Simulation summary

Crystal  Symmetry  Case  Theory  Remark  Result  expt.
CsLi2H6N3  Cmcm  Cd substitutional on Li, 25% Cd substitution  rSCAN  -  calculated largest gap near E_F 2.052 eV; calculated energy gap between occupied and unoccupied states 0.000 eV  -
Cu2O  Pn-3m  -  hybrid DFT (HSE06)  -  calculated largest gap near E_F 2.082 eV; calculated energy gap between occupied and unoccupied states 2.082 eV  band gap 2.0 eV (cuprite)
KCr5Se8  C2/m  neutral Se self-interstitial, supercell of 28 atoms  hybrid DFT (HSE06)  -  calculated largest gap near E_F 0.541 eV; calculated energy gap between occupied and unoccupied states 0.541 eV; net spin magnetization integrated over the cell 30 Bohr magnetons; largest atomic spin magnetic moment 3.208 Bohr magnetons  -
BeHgZn2Te4  I-4  neutral Li interstitial, supercell of 32 atoms  hybrid DFT (HSE06)  -  calculated largest gap near E_F 1.590 eV; calculated energy gap between occupied and unoccupied states 0.000 eV  -
Na2ScCrSe4  P2/m  Cl substitutional on Se (next to 1 Cr, 3 Na and 2 Sc), 1 in every 16 substituted  DFT (r2SCAN)  -  calculated largest gap near E_F 0.710 eV; calculated energy gap between occupied and unoccupied states 0.176 eV  -
cinnabar-type HgO  -  As substitutional on Hg, 1 in every 12 substituted  vdW-DF-cx  -  calculated largest gap near E_F 1.112 eV; calculated energy gap between occupied and unoccupied states 0.000 eV  undoped HgO (Pnma): band gap 2.2 eV (at an unstated temperature)
SrO6Cl2  Fdd2  S substitutional on Cl, 1 in every 8 substituted  DD-r2SCANH  doubtful  calculated largest gap near E_F 5.842 eV  -
InS  -  Sn substituting for In in a sheet, 1 in 18  DFT-PBEsol  -  calculated largest gap near E_F 1.462 eV; calculated energy gap between occupied and unoccupied states 0.000 eV  -
Tl2ZrSe3  P21/m  neutral vacant Zr site, supercell of 24 atoms  HSE03  -  calculated largest gap near E_F 0.464 eV; calculated energy gap between occupied and unoccupied states 0.464 eV  -
In3GaSb4  P-4m2  -  hybrid DFT (HSE06)  -  calculated largest gap near E_F 0.298 eV; calculated energy gap between occupied and unoccupied states 0.298 eV  -
In3Al2As5  I-4m2  neutral vacant As site (next to 2 Al and 2 In), supercell of 30 atoms  DFT-PBEsol  -  calculated largest gap near E_F 0.438 eV; calculated energy gap between occupied and unoccupied states 0.000 eV  -
NiTeO4  P21/c  -  hybrid DFT (HSE06)  -  calculated largest gap near E_F 2.628 eV; calculated energy gap between occupied and unoccupied states 2.628 eV; largest atomic spin magnetic moment 1.755 Bohr magnetons  -
In8Te3Se4S  P3m1  Bi substituting for Se (site 3 of 4), 1 in 12  DD-r2SCANH  doubtful  calculated largest gap near E_F 0.552 eV; net spin magnetization integrated over the cell 1 Bohr magnetons  -
Ca2LaFeO6  R-3  neutral La antisite on the Ca site, supercell of 40 atoms  DFT-PBEsol  not the ground state  calculated largest gap near E_F 0.805 eV; calculated energy gap between occupied and unoccupied states 0.000 eV  -
In5AlAs4Sb2  P1  neutral As antisite on the In site (site 1 of 5), supercell of 24 atoms  HISS+SOC  -  calculated largest gap near E_F 0.266 eV; calculated energy gap between occupied and unoccupied states 0.266 eV  -
2H-MoTe2  P63/mmc  Se substituting for Te, 6.25% Se  RS-DDH  -  calculated largest gap near E_F 1.066 eV; calculated energy gap between occupied and unoccupied states 1.066 eV  undoped MoTe2 (2H, P63/mmc): band gap 1.0 eV (indirect, bulk)
YSc2In3N6  Pmm2  -  hybrid DFT (HSE06)  -  calculated largest gap near E_F 2.364 eV; calculated energy gap between occupied and unoccupied states 2.364 eV  -
Fr2RbGaF6  Fm-3m  neutral Rb-on-Fr antisite, 30-atom cell  B1WC  -  calculated largest gap near E_F 7.595 eV; calculated energy gap between occupied and unoccupied states 7.595 eV  -
ThPdPb  F-43m  neutral vacant Th site, supercell of 24 atoms  DFT (r2SCAN)  -  calculated largest gap near E_F 0.368 eV; calculated energy gap between occupied and unoccupied states 0.000 eV  -
Cd3Zn5Se4Te4  R3m  -  hybrid DFT (HSE06)  -  calculated largest gap near E_F 0.929 eV; calculated energy gap between occupied and unoccupied states 0.929 eV  -
rhombohedral LaGaO3  R-3c  neutral La vacancy, 30-atom cell  PBEsol+D3  -  calculated largest gap near E_F 2.922 eV; calculated energy gap between occupied and unoccupied states 0.000 eV  undoped LaGaO3 (Pnma): band gap 4.4 eV
MgIn2SnAs4  I-42m  -  hybrid DFT (HSE06)  -  calculated largest gap near E_F 0.987 eV; calculated energy gap between occupied and unoccupied states 0.987 eV  -
MnGa2S3Te  P1  -  hybrid DFT (HSE06)  -  calculated largest gap near E_F 2.530 eV; calculated energy gap between occupied and unoccupied states 2.530 eV; largest atomic spin magnetic moment 4.457 Bohr magnetons  -
MgZn6O7  R3m  -  TM  -  calculated largest gap near E_F 0.755 eV; calculated energy gap between occupied and unoccupied states 0.755 eV  -